According to r²SCAN, Al2HTi6 (Fm-3m, No. 225) has a magnetization M of 0.00 μ_B/atom.

According to r²SCAN, CdLi2Mn4P4 (P-4m2, No. 115) has a heat of formation of -0.61 eV/atom.

According to r²SCAN, CsF3Fe (P4/mmm, No. 123) has a mean atomic volume of 15.5 Å³/atom. Measurements on CsF3Fe (P63/mmc) find a volume of 16.31 Å³/atom (diffraction).

According to r²SCAN, OsRe2Ti (Cmcm, No. 63) has a magnetization M of 0.00 μ_B/atom.

According to r2SCANh, Ac2La2N2Te3 (C2/m, No. 12) has a magnetization M of 0.00 μ_B/atom.

According to HSE, AsBrCa2 (R-3m, No. 166) has a calculated band gap of 2.13 eV.

According to PBE0, F6HgRb2Zn (Fm-3m, No. 225) has a calculated E_g^dir of 4.51 eV, a crystal density of 5.60 g/cm^3 and a signed distance to the hull of all other phases (positive above) of -3 meV/atom.

According to r²SCAN, Au2CuO4 (P4/m, No. 83) has a heat of formation of -0.30 eV/atom.

At the PET-MAD, in a cluster expansion on structures that the potential relaxed and DFT didn't level, GaRh4SbTi2 (P4/mmm, No. 123) (pair: Ga Sb) shows a critical temperature for disordering predicted by a machine-learned interatomic potential's cluster expansion of 410 K, a complete disordering temperature (MLIP-based cluster expansion) of 460 K, an antisite concentration at 1000 K from a cluster expansion fitted to a machine-learned potential of 50 % and a chemical ordering energy from a cluster expansion fitted to a machine-learning potential of 10 meV/atom.

According to r²SCAN, Al2Co3Zn (P-3m1, No. 164) (remark: the magnetic order is undecided) has a magnetization M of 0.00 μ_B/atom.

According to HSE, CrVO3 (R3c) has an E_g^HSE06 of 2.17 eV.

According to G0W0 with the Bethe-Salpeter equation (from r2SCAN), BeC2N4Sr (I-42d, No. 122) (remark: estimated for the indirect exciton, with the direct one at 5.89 eV) has a calculated E_g^opt (G0W0+BSE) of 5.76 eV.